{"formula": "rock-salt indium phosphide", "sg": "#225", "xc": "HSE12", "density of electronic states g(E) within roughly 0.4 eV on either side of the Fermi level [states/eV per atom]": 0.366}
{"formula": "CaCuSb", "sg": "F-43m", "xc": "DFT-LDA", "density of electronic states g(E) within roughly 0.4 eV on either side of the Fermi level [states/eV per atom]": 0.078}
{"formula": "CaRu2SiGe", "sg": "#107", "xc": "TM", "density of electronic states g(E) within roughly 0.4 eV on either side of the Fermi level [states/eV per atom]": 0.458}
{"formula": "cupric oxide (CuO)", "sg": "#131", "xc": "DFT (r2SCAN)", "density of electronic states g(E) within roughly 0.4 eV on either side of the Fermi level [states/eV per atom]": 0.566, "Voigt–Reuss–Hill shear modulus [GPa]": 24.16, "Hill-averaged Young's modulus [GPa]": 69.12, "single-crystal elastic constant C11 [GPa]": 228.2, "single-crystal elastic constant C12 [GPa]": 88.14, "single-crystal elastic constant C13 [GPa]": 139.2, "measured": "CuO (C2/c): shear modulus 47 GPa (polycrystal, measured elastic data extrapolated to full density), Young's modulus 125 GPa (polycrystal, measured elastic data extrapolated to full density)"}
{"formula": "Sr2Ag2PBi", "sg": "P3m1", "xc": "hybrid DFT (HSE06)", "density of electronic states g(E) within roughly 0.4 eV on either side of the Fermi level [states/eV per atom]": 0.031}
{"formula": "VRu3", "sg": "#221", "xc": "SOGGA", "density of electronic states g(E) within roughly 0.4 eV on either side of the Fermi level [states/eV per atom]": 1.118}
{"formula": "FeCoSi", "sg": "#62", "xc": "DFT (PBEsol)", "density of electronic states g(E) within roughly 0.4 eV on either side of the Fermi level [states/eV per atom]": 0.968, "DOS spin polarization near E_F [%]": -45.98, "largest on-site spin moment [μ_B]": 1.936}
{"formula": "Pt2AuIn", "sg": "#139", "xc": "DFT (PBEsol)", "density of electronic states g(E) within roughly 0.4 eV on either side of the Fermi level [states/eV per atom]": 0.297}
{"formula": "Ag2SnAsS4", "sg": "#1", "xc": "DFT (PBEsol)", "density of electronic states g(E) within roughly 0.4 eV on either side of the Fermi level [states/eV per atom]": 0.366}
{"formula": "half-Heusler TmPdSb", "xc": "PBEsol+U", "remark": "doubtful: the run may have ended in a false, metastable or unconverged electronic or spin state", "density of electronic states g(E) within roughly 0.4 eV on either side of the Fermi level [states/eV per atom]": 1.678, "DOS spin polarization near E_F [%]": -76.77, "largest on-site spin moment [μ_B]": 1.568}
{"formula": "BaLa2O2", "sg": "I4/mmm", "xc": "SCAN", "density of electronic states g(E) within roughly 0.4 eV on either side of the Fermi level [states/eV per atom]": 0.905}
{"formula": "PdPtIn3Ga", "sg": "#67", "case": "m/n superlattice, m = 1, n = 1", "xc": "DFT-LDA", "remark": "doubtful", "density of electronic states g(E) within roughly 0.4 eV on either side of the Fermi level [states/eV per atom]": 0.357}